First-principles data

- ordered Ge<sub>0.25</sub>Si<sub>0.75</sub>O<sub>2</sub> (P2/m, #10), -2.4% uniaxial strain along [100]: PET-OMat-S (machine-learned potential) energy difference ΔE with respect to the unstrained lattice 4.423 meV atom⁻¹, uniaxial stress (tension positive) -7.011 GPa
- SnZrSe<sub>4</sub> (C2/m, #12), -1% uniaxial strain along [001]: r2SCAN+D3(BJ) (remark: doubtful) density of states within about 0.2 eV of the Fermi energy 0.138 states/eV per atom
- Al<sub>3</sub>Ta<sub>2</sub>C<sub>4</sub> (P6<sub>3</sub>/mmc, #194): r2SCAN+SOC calculated energy gap 0.00 eV
- ordered GaP<sub>0.5</sub>Sb<sub>0.5</sub> (R3m, #160): PET-MAD-S 1.6 (machine-learned potential) volume 24.4 Å³/atom
- GaAlBP3 (P3m1): DFT (PBE) calculated energy gap 0.74 eV
- BiRbK<sub>2</sub>Cl<sub>6</sub> (Fm-3m, #225): HSE06@PBE calculated energy gap 4.71 eV
- FePI (Pmn21), +1% uniaxial strain along [010]: r2SCAN meta-GGA volume 18.3 Å³/atom
- Mn2SeTe (R3m), spins alternating (0001) planes: DFT-LDA (remark: doubtful: it includes the strain energy of another functional's geometry) energy referenced to the solution from a ferromagnetic initial guess -279.9 meV per Mn atom
- hcp Ir, at 5 GPa: TPSS (remark: doubtful) average Fermi velocity 5.348 10⁵ m/s
- TiSnSi2O8 (P3): RPBE (remark: doubtful: it includes the strain energy of another functional's geometry) formation enthalpy -2.27 eV/atom
- hexagonal ZnTe (P6<sub>3</sub>mc, #186), at 2 GPa: GW (G₀W₀@PBE) calculated lowest direct bandgap 2.448 eV [observed: ZnTe (P63mc): band gap = 2.3 eV (nanostructure, micro-photoluminescence of single nanowires at room temperature)]
- GaAl (R-3m), -1.5% biaxial strain in the (10-10) plane: DFT (PBEsol) density of states within about 0.2 eV of the Fermi energy 0.392 states/eV per atom, mean in-plane stress (negative in compression) -1.160 GPa